{"formula": "tetragonal Ag1 Au2 In1", "sg": "I4/mmm, No. 139", "xc": "PET-OMat-S (machine-learned potential)", "remark": "without LO-TO splitting", "highest-frequency Γ mode without LO–TO splitting [cm^-1]": 127}
{"formula": "cubic Hf3 Mg1 O4", "sg": "Pm3̄m, No. 221", "case": "keeping the MgHf₃N₄ lattice", "xc": "MACE-MPA-0 (machine-learned potential)", "remark": "without LO-TO splitting", "highest-frequency Γ mode without LO–TO splitting [cm^-1]": 410}
{"formula": "rhombohedral Co4 Cr3 Zn1", "sg": "R3̄m, No. 166", "xc": "DFT (PBEsol)", "remark": "without LO-TO splitting", "highest-frequency Γ mode without LO–TO splitting [cm^-1]": 277}
{"formula": "cubic Cs3 H1 O4 S1", "sg": "P4̄3m, No. 215", "xc": "HSE06 hybrid DFT", "remark": "without LO-TO splitting", "highest-frequency Γ mode without LO–TO splitting [cm^-1]": 1104}
{"formula": "L12 Ni₃Fe", "sg": "Pm3̄m, No. 221", "case": "(001) plane strained biaxially by -1.2%", "xc": "EAM (force field)", "remark": "without LO-TO splitting", "highest-frequency Γ mode without LO–TO splitting [cm^-1]": 319}
{"formula": "tetragonal Ni1 Ti2", "sg": "I4/mmm, No. 139", "case": "(001) plane strained biaxially by +1.2%", "xc": "EAM (force field)", "remark": "without LO-TO splitting", "highest-frequency Γ mode without LO–TO splitting [cm^-1]": 276}
{"formula": "tetragonal La2 P1 Sb1", "sg": "P4/mmm, No. 123", "xc": "DFT-LDA", "remark": "without LO-TO splitting", "highest-frequency Γ mode without LO–TO splitting [cm^-1]": 176}
{"formula": "cubic Cd1 O1", "sg": "Fm3̄m, No. 225", "case": "uniaxial strain ∥ [001]: -2.4%, transverse dimensions constant", "xc": "r2SCAN meta-GGA", "remark": "without LO-TO splitting", "highest-frequency Γ mode without LO–TO splitting [cm^-1]": 331, "expt.": "unstrained Cd1 O1 (rocksalt, Fm-3m): highest zone-centre phonon 262 cm⁻¹ (infrared measurements)"}
{"formula": "orthorhombic Ni2 Sc2 Zn1", "sg": "Immm, No. 71", "xc": "DFT (PBEsol)", "remark": "without LO-TO splitting", "highest-frequency Γ mode without LO–TO splitting [cm^-1]": 280}
{"formula": "orthorhombic Pd1 V5", "sg": "Cmmm, No. 65", "case": "1.5 GPa", "xc": "MEAM (force field)", "remark": "doubtful: it relaxed to a cell whose proportions differ from the given one's by over 8%; without LO-TO splitting", "highest-frequency Γ mode without LO–TO splitting [cm^-1]": 291}
{"formula": "monoclinic Cl2 Sn1", "sg": "C2/m, No. 12", "xc": "r2SCAN+rVV10", "remark": "without LO-TO splitting", "highest-frequency Γ mode without LO–TO splitting [cm^-1]": 242}
{"formula": "tetragonal In2 O5 Pb2", "sg": "P4/mmm, No. 123", "case": "keeping the Ba₂In₂O₅ lattice", "xc": "HSE06 hybrid DFT", "remark": "without LO-TO splitting", "highest-frequency Γ mode without LO–TO splitting [cm^-1]": 664}
{"formula": "rhombohedral As3 S6 Sc1", "sg": "R3m, No. 160", "xc": "r2SCAN+D3(BJ)", "remark": "without LO-TO splitting", "highest-frequency Γ mode without LO–TO splitting [cm^-1]": 381}
{"formula": "tetragonal Al1 I4 Li1 Na2", "sg": "I4/mmm, No. 139", "xc": "HISS+SOC", "remark": "without LO-TO splitting", "highest-frequency Γ mode without LO–TO splitting [cm^-1]": 215}
{"formula": "hexagonal Al3 Si2 Y3 Zn1", "sg": "P6̄2m, No. 189", "xc": "PET-OMat-S (machine-learned potential)", "remark": "without LO-TO splitting", "highest-frequency Γ mode without LO–TO splitting [cm^-1]": 282}
{"formula": "cubic Co7 Ir1", "sg": "Fm3̄m, No. 225", "xc": "r2SCAN meta-GGA", "remark": "without LO-TO splitting", "highest-frequency Γ mode without LO–TO splitting [cm^-1]": 277}